Computed values

LiAg (space group P6₃/mmc) by PET-MAD-S 1.6 (machine-learned potential) => volume 16.0 Å³/atom; vs experimental value: LiAg (Pm-3m): volume = 15.90 Å³/atom (diffraction)
CoPd (space group P63/mmc) by MEAM (force field) => volume 13.2 Å³/atom
Fe2P-type BaCl₂ by r2SCAN => volume 29.4 Å³/atom; vs experimental value: BaCl2 (Fm-3m): volume = 32.95 Å³/atom (diffraction)
Li₃La₃Si₄ (space group Amm2) by MACE-MPA-0 (machine-learned potential) => volume 23.8 Å³/atom
Ag₂Au (space group C2/c) by r2SCAN => volume 17.4 Å³/atom
scheelite-type LuVO₄ (space group I4₁/a) by PBEsol => volume 11.2 Å³/atom; vs experimental value: LuVO4 (I41/amd): volume = 12.80 Å³/atom (298 K, diffraction)
Sn₂Si₂SSe₇ (space group P1) by PBE => volume 30.5 Å³/atom
VNbSe₅ (space group P2/m) by PBEsol => volume 25.1 Å³/atom
L12 PtNi₃ (space group Pm3̄m) by MEAM (force field) => volume 12.0 Å³/atom
SrPb₃ (space group Pm3̄m) by MACE-MPA-0 (machine-learned potential) => volume 32.1 Å³/atom; vs experimental value: SrPb3 (P4/mmm): volume = 30.84 Å³/atom (diffraction)
SrAl₄ (space group I4/mmm) by PBE => volume 22.4 Å³/atom
HfZrTi₂O₈ (space group P1) by PBE+rVV10L => volume 11.0 Å³/atom
Y₃Sb₂P (space group Immm) by PBEsol => volume 26.3 Å³/atom
AgIn (space group Pm) by PET-MAD-S 1.6 (machine-learned potential) => volume 20.8 Å³/atom
InN (space group F4̄3m) by PBE => volume 16.1 Å³/atom; vs experimental value: InN (P63mc): volume = 15.39 Å³/atom (diffraction)
ZrNbCN (space group R3m) by PBEsol => volume 11.5 Å³/atom